First-principles data

PBE run on ZrMo2Cr in P2/m finished: atomic volume = 16.2 A^3/atom
PET-OMat-S (machine-learned potential) run on KTiH3 in Pm-3m (remark: not the ground state) finished: atomic volume = 12.9 A^3/atom
PBE run on AlInB2Sb4 in P-4m2, -2% biaxial strain in the (110) plane finished: atomic volume = 24.7 A^3/atom
r²SCAN run on rutile GeO2 in P42/mnm finished: atomic volume = 9.3 A^3/atom; vs observed: volume = 9.23 Å³/atom (diffraction)
PBE run on B2NP in R3m, +1% biaxial strain in the (0001) plane finished: atomic volume = 9.0 A^3/atom
PET-MAD-S 1.6 (machine-learned potential) run on Hf3WC4 in Pm-3m finished: atomic volume = 11.7 A^3/atom
PBEsol run on Ge3Si5 in Amm2 finished: atomic volume = 21.1 A^3/atom
PET-OMat-S+D3(BJ) (machine-learned potential) run on W4SSe6Te in Cm, -2.25% biaxial strain in the (100) plane finished: atomic volume = 19.6 A^3/atom
AM05 run on CuO (copper monoxide) in P6_3/mmc, at 2.5 GPa finished: atomic volume = 11.4 A^3/atom; vs observed: CuO (C2/c) at ambient pressure: volume = 10.13 Å³/atom (diffraction)
r²SCAN run on Ti4NbC2N3 in R3m finished: atomic volume = 10.0 A^3/atom
PET-OMat-S (machine-learned potential) run on TiTaO4 in Pmn2_1, +2% biaxial strain in the (100) plane finished: atomic volume = 11.8 A^3/atom
r²SCAN run on CuAlSSe in R3m, -2.25% biaxial strain in the (11-20) plane finished: atomic volume = 19.6 A^3/atom
PBE+D3(BJ) run on Cu2ZnGeTe4 in I-42m, +1.6% biaxial strain in the (001) plane finished: atomic volume = 27.8 A^3/atom
PBE run on Fe14CoNi in Cmmm, -1% biaxial strain in the (001) plane finished: atomic volume = 11.4 A^3/atom
LDA run on Sr2Br3I in P-6m2, +2.25% biaxial strain in the (10-10) plane finished: atomic volume = 46.4 A^3/atom
PBEsol run on TaPbS2 in P6_3/mmc finished: atomic volume = 21.2 A^3/atom
PBEsol run on L11 CoPt in R-3m finished: atomic volume = 13.1 A^3/atom; vs observed: CoPt (P4/mmm): volume = 13.34 Å³/atom (diffraction)
PET-OMat-S (machine-learned potential) run on Ni4GeSi3 in R3, +3% biaxial strain in the (10-10) plane finished: atomic volume = 12.2 A^3/atom
MACE-MPA-0 (machine-learned potential) run on GeY2O4 in I4/mmm finished: atomic volume = 13.4 A^3/atom
PBE run on SnSiO4 in P21, -1.5% uniaxial strain along [001] finished: atomic volume = 18.3 A^3/atom
MACE-MPA-0 (machine-learned potential) run on Pb3Se2Te in P-3m1 finished: atomic volume = 31.9 A^3/atom
PBEsol run on AgZn5AlSn in R3m finished: atomic volume = 17.3 A^3/atom
MACE-MPA-0 (machine-learned potential) run on CoNi2Cu2 in R3m finished: atomic volume = 11.3 A^3/atom
MACE-MPA-0 (machine-learned potential) run on HfTiSi2 in P2_1/m, -1.6% uniaxial strain along [001] finished: atomic volume = 15.9 A^3/atom
optB88-vdW run on BiSbO2Te2 in Cmmm, at 6 GPa finished: atomic volume = 23.4 A^3/atom
PBE run on HfZrSi2 in Cmmm finished: atomic volume = 18.0 A^3/atom
r²SCAN+D3(BJ)-ATM run on LiNa2CuSe2 in P-6m2 finished: atomic volume = 19.3 A^3/atom
PET-OMAD-S+D3(BJ) (machine-learned potential) run on HfZrGe2O8 in Pmmm, +2% biaxial strain in the (001) plane finished: atomic volume = 11.4 A^3/atom
PBE run on cerussite (lead(II) carbonate), -1% biaxial strain in the (001) plane finished: atomic volume = 14.0 A^3/atom; vs observed: unstrained PbCO3 (Pnma): volume = 13.50 Å³/atom (diffraction)
GFN1-xTB (tight binding) run on Si6Ge5C in Cm finished: atomic volume = 20.5 A^3/atom
r²SCAN run on HfZrTi2O8 in Amm2 finished: atomic volume = 10.5 A^3/atom
vdW-DF-cx run on MnCl2 (manganous chloride) in C2/m finished: atomic volume = 21.5 A^3/atom